Simulation summary

CrAs (Pnma) (no spin) was studied in r²SCAN, where its calculated band-gap energy equals 0.00 eV. Experimentally, CrAs (Pnma) has a band gap of 0 eV (a metal, no gap).
Within r²SCAN, Mn3FeGe2 (Amm2) is found to have a calculated band-gap energy of 0.00 eV.